We ran BEEF-vdW on Sc2Se3 (Fddd) (+1.5% uniaxial strain along [001]) and found that its atomic volume is 25 A^3/atom.

We ran rev-vdW-DF2 on SnO2 (I-42d) and found that its atomic volume is 22 A^3/atom. As measured, SnO2 (P42/mnm) has a volume of 11.91 Å³/atom (diffraction).

We ran SOGGA11 on Mg7Sn (Fm-3m) (+3% biaxial strain in the (001) plane) and found that its atomic volume is 25 A^3/atom.

When Ta2IrAl5 (C2/m) is calculated with DFT-r2SCAN, the atomic volume is 16 A^3/atom.

We ran DFT-r2SCAN on Ca8Co (Fm-3m) (-1.5% uniaxial strain along [110]) and found that its atomic volume is 38 A^3/atom.

When cubic Ti3Sb (-2.4% biaxial strain in the (001) plane) is calculated with DFT-r2SCAN, the atomic volume is 17 A^3/atom. In experiments on unstrained Ti3Sb (Pm-3n), the volume is 17.76 Å³/atom (diffraction).

When HfVMo2N4 (P3m1) (-1% biaxial strain in the (0001) plane) is calculated with SevenNet-0 (machine-learned potential), the atomic volume is 10 A^3/atom.

We ran DFT (LDA) on TaW2B4 (Immm) and found that its atomic volume is 10 A^3/atom.

When Rh4NiCu5 (P3m1) (-1% biaxial strain in the (0001) plane) is calculated with PET-OMat-S (machine-learned potential), the atomic volume is 13 A^3/atom.

We ran OFR2 on SrSb2 (P21/m) and found that its atomic volume is 31 A^3/atom.

We ran rVV10 on V2Se3 (C2/m) (+1.6% uniaxial strain along [010]) and found that its atomic volume is 20 A^3/atom.

When WCoNi6 (P4/mmm) is calculated with DFT-HSE06, the atomic volume is 11 A^3/atom.

We ran PET-MAD-S 1.6 (machine-learned potential) on TiNbZn4 (F-43m) (-1.5% biaxial strain in the (001) plane) and found that its atomic volume is 14 A^3/atom.

We ran PET-OMat-S (machine-learned potential) on LiUFe4As4 (Cmmm) and found that its atomic volume is 15 A^3/atom.

We ran DFT-r2SCAN on V2CoIrSi2 (P-4m2) (+1% uniaxial strain along [110]) and found that its atomic volume is 14 A^3/atom.

When La4CuO7 (C2/m) (at 5 GPa) is calculated with DFT-r2SCAN, the atomic volume is 15 A^3/atom.